fluorite-type In2Au; revPBE; bulk modulus B: 48 GPa
Cu2Y [Imma]; PBE+D3; bulk modulus B: 93 GPa
AlB2-type TaB2 [P6/mmm]; B3LYP; bulk modulus B: 304 GPa [experiment: bulk modulus = 336.3 GPa (AlB2-type hexagonal, powder, equation of state from high-pressure X-ray diffraction)]
Be2C [Fm-3m]; vdW-DF-cx; bulk modulus B: 197 GPa
hexagonal La2O3 [P-3m1]; r²SCAN+D3; bulk modulus B: 125 GPa [experiment: bulk modulus = 102 GPa (powder, high-pressure X-ray diffraction)]
LiIn [Fd-3m]; PBE0; bulk modulus B: 42 GPa [experiment: bulk modulus = 39 GPa (NaTl type)]
FeBaSi4O10 [P4/ncc]; revPBE, Reuss's bound, as under hydrostatic pressure; bulk modulus B: 71 GPa [experiment: bulk modulus = 62 GPa (gillespite I (tetragonal), single crystal, isothermal, static compression)]
galena (PbS) [Fm-3m]; BEEF-vdW; bulk modulus B: 50 GPa [experiment: bulk modulus = 62 GPa (298 K, adiabatic)]
ceria (CeO2) [Fm-3m]; r²SCAN+rVV10; bulk modulus B: 197 GPa [experiment: bulk modulus = 204 GPa (fluorite, 300 K)]
CaTi2O4-type Cr2MgO4; PBE+D3; bulk modulus B: 193 GPa [experiment: bulk modulus = 185.4 GPa (with its pressure derivative fixed at 4, by x-ray diffraction under pressure)]
body-centered orthorhombic BeH2; PET-OMAD, Reuss's bound at 300 K, on a structure that the potential relaxed and DFT didn't; bulk modulus B: 21 GPa
rutile ZnF2 [P42/mnm]; revPBE, Reuss's bound, as under hydrostatic pressure; bulk modulus B: 78 GPa [experiment: bulk modulus = 105 GPa]
perovskite SnCaO3; DFT-PBE; bulk modulus B: 143 GPa [experiment: bulk modulus = 166 GPa (powder, ultrasonic interferometry)]
Ta4AlC3 [P63/mmc]; BLYP; bulk modulus B: 216 GPa [experiment: bulk modulus = 261 GPa (high-pressure X-ray diffraction)]
ZnBaF4 [Cmc2_1]; vdW-DF2; bulk modulus B: 55 GPa
dolomite (CaMgC2O6); PBE, Reuss's bound, as under hydrostatic pressure; bulk modulus B: 84 GPa [experiment: bulk modulus = 94 GPa (single crystal, single-crystal X-ray compression)]